When Ni3GeSi2 (Pm) (-1% uniaxial strain along [001]) is calculated with PBEsol (remark: doubtful: the k-mesh, or the interpolation on it, may be too coarse), the E(ε) − E(0) is 0.457 meV per atom and the uniaxial normal stress (compression negative) is -0.942 GPa.
When GaAlAsSb (P3m1, no. 156) is calculated with PBE, the ΔEf is -0.26 eV/atom.
When rock-salt LaAs (Fm-3m) (-3% biaxial strain in the (001) plane, other dimensions held) is calculated with MACE-MPA-0 (machine-learned potential), the E(ε) − E(0) is 30.40 meV per atom and the mean in-plane stress (negative in compression) is -5.881 GPa.
When NiFe (Pmm2) is calculated with PET-OMat-S (machine-learned potential), the ΔEf is -0.02 eV/atom.
When CuBiH4 (Cmmm) (at 1 GPa) is calculated with PBE+D3(BJ), the D(E) averaged from about 0.2 eV below to about 0.2 eV above EF is 0.227 states/eV per atom.
We ran PET-MAD-S 1.6 (machine-learned potential) on Hf2InC MAX phase (P6_3/mmc, no. 194) and found that its ΔEf is -0.84 eV/atom.
We ran r²SCAN on Sc4InN5 (R-3m, no. 166) and found that its lowest q = 0 optical phonon frequency ν_opt (minus sign if imaginary) is 101.6 cm^-1.
We ran PBE on Zn2SiO4 (I4/mmm, no. 139) (remark: doubtful) and found that its hole conductivity effective mass (directional harmonic mean) is 1.633 mₑ.
We ran B3LYP on Ge2HfN4 (Cc, no. 9) ((100)-plane biaxial strain: +1.5%, cell clamped out of plane) and found that its theoretical direct band gap is 3.057 eV.
When PdIn (Pm-3m, no. 221) (ε_biax = +3% in the (001) plane) is calculated with LAK, the lowest q = 0 optical phonon frequency ν_opt (minus sign if imaginary) is 114.7 cm^-1.
We ran r²SCAN on zincblende InSb (F-43m, no. 216) (ε_[111] = -1.2%, uniaxial) (remark: doubtful: so small a gap may close between the k-points) and found that its theoretical band gap is 0.04 eV. In experiments on unstrained InSb (sphalerite, F-43m), the band gap is 0.17 eV (300 K, direct).
We ran vdW-DF-C09 on Ta3NbN4O4 (Cm) (+2% biaxial strain in the (001) plane) and found that its E(ε) − E(0) is 15.38 meV per atom and its mean in-plane stress (negative in compression) is 8.925 GPa.
When a 2D slab of MoReTe4 is calculated with PBEsol, the D(E) averaged from about 0.2 eV below to about 0.2 eV above EF is 0.366 states/eV per atom.
We ran LDA on CoAl2O4 (Fd-3m, no. 227) (ε_[110] = -2.4%, uniaxial) (remark: doubtful) and found that its effective mass of electrons is 2.21 mₑ.
We ran PBEsol on Ga3B3N5As (Cm, no. 8) (+2.4% strain along the [100] axis, no transverse cell relaxation) and found that its E(ε) − E(0) is 3.258 meV per atom and its uniaxial normal stress (compression negative) is 4.415 GPa.
When HfMn (P-6m2, no. 187) is calculated with MACE-MPA-0 (machine-learned potential) (remark: not the ground state; doubtful: it relaxed to a cell whose proportions differ from the given one's by over 8%), the lowest q = 0 optical phonon frequency ν_opt (minus sign if imaginary) is 88.30 cm^-1.
When W3MoS2Se6 (P3m1, no. 156) (ε_[1-100] = -3%, uniaxial) is calculated with rev-vdW-DF2, the E(ε) − E(0) is 11.30 meV per atom and the uniaxial normal stress (compression negative) is -6.073 GPa.
When HfSi6C4Ge3 (R3m, no. 160) is calculated with PBE, the crystal density is 4.902 g/cm³, the mean nearest-neighbor separation is 2.076 Å, the length of lattice vector a is 3.089 Å, the c is 75.39 Å and the average distance from the Hf site to its 10 nearest neighbors is 2.982 Å.
When CeAg2Ge2 (I4/mmm) is calculated with r²SCAN, the magnetic moment per atom is 0.19 μ_B/atom. In experiments on it, the saturation moment per atom is 0.32 μB (in a saturating field, along a, 2 K, SQUID magnetisation at 70 kOe along [100]).
We ran LDA on CrTiCN (Cm, no. 8) (ε_biax = +3.6% in the (001) plane) and found that its D(E) averaged from about 0.4 eV below to about 0.4 eV above EF is 0.504 states/eV per atom and its maximum site-projected spin moment is 1.676 μB.
We ran PW91 on Sn4AlInN2 (P-6m2, no. 187) and found that its D(E) averaged from about 0.2 eV below to about 0.2 eV above EF is 0.346 states/eV per atom.
When 1H-CaAlSi (P-6m2) (+1.5% biaxial strain in the (0001) plane) is calculated with MACE-MPA-0 (machine-learned potential) (remark: without LO-TO splitting), the top zone-centre optical mode is 400 cm^-1.
We ran PET-OMat-S (machine-learned potential) on Ti6Ni7Ga16 (Fm-3m, no. 225) (at 1.5 gigapascals) and found that its average volume per atom is 14.2 A^3/atom.
We ran PET-MAD-S 1.6 (machine-learned potential) on Hf4AlN3 (P6_3/mmc, no. 194) (ε_biax = +0.5% in the (0001) plane) and found that its E(ε) − E(0) is 0.655 meV per atom and its mean in-plane stress (negative in compression) is 1.552 GPa.